According to PBE+D3, an isolated sheet of InS has an ionization energy of 5.74 eV.

At the DFT-PBEsol level, the (100) surface of Ag2InAlSe4 (space group I-4) (9.0 Å film) shows an ionization energy of 5.73 eV.

Measurements on Sb2Se3 (orthorhombic, Pbnm setting, Pnma) find an ionisation energy of 5.13 eV ((100) face, XPS valence band edge and secondary electron cut-off). At the PBE+D3(BJ) level, an isolated sheet of orthorhombic Sb$_2$Se$_3$ (space group Pnma) (1 ML) shows an ionization energy of 5.17 eV.

According to PBE+D3, the (101) surface of tetragonal LaOCl (space group P4/nmm) (14.2 Å film) has an ionization energy of 6.19 eV.

At the DFT-PBEsol level, a (0001)-oriented slab of Al$_2$O$_3$ (around 13 angstroms thick, outermost aluminum swapped out for indium) shows an ionization energy of 4.48 eV.

At the DFT (LDA) level, orthorhombic Ag$_2$BaS$_4$Ti (010) (space group I222) (7.0 Å thick film) shows an ionization energy of 5.86 eV.

According to LAK, tetragonal InN$_2$Sc (001) (space group I4$_1$/amd) (9.1 Å thick film) has an ionization energy of 3.90 eV.

According to HSE03, a (100) film of MnCoF4 (about 10 Å thick ({110} on the underlying tetragonal axes)) (remark: not the ground state) has an ionization energy of 6.02 eV.

According to DFT (LDA), the (111) surface of diamond cubic Si (space group Fd-3m) (6.3 Å film, hydrogen-capped) has an ionization energy of 5.03 eV.

At the DFT-PBEsol level, orthorhombic LaOS (110) (space group Cmce) (8.0 Å thick film) shows an ionization energy of 3.65 eV.

As measured, GaP (F-43m) has an ionisation energy of 6.01 eV. According to DFT-PBE, the (10-10) surface of wurtzite GaP (space group P63mc) (13.5 Å film) has an ionization energy of 5.22 eV.

According to HSE06@PBE, the (100) surface of ZrO2 (space group P42/nmc) (7.2 Å film) has an ionization energy of 7.07 eV.

According to DFT-PBE, the (11-20) surface of AlBAs2 (space group R3m) (3.7 Å film) has an ionization energy of 5.49 eV.

In experiments on the (110) surface of InSb (F-43m), the ionisation energy is 4.77 eV (single crystal, (110) face, photoelectric threshold). At the DFT-r2SCAN level, zinc-blende InSb (110) (space group F$\bar{4}$3m) (18.8 Å thick film) shows an ionization energy of 4.72 eV.

According to r2SCAN+rVV10, an isolated sheet of rucklidgeite (Bi$_2$PbTe$_4$) (layer count 2) has an ionization energy of 5.18 eV.

At the DFT (LDA) level, an isolated sheet of monoclinic Se$_3$TeW$_2$ (space group P2$_1$/m) (1 ML) (remark: doubtful) shows an ionization energy of 5.16 eV.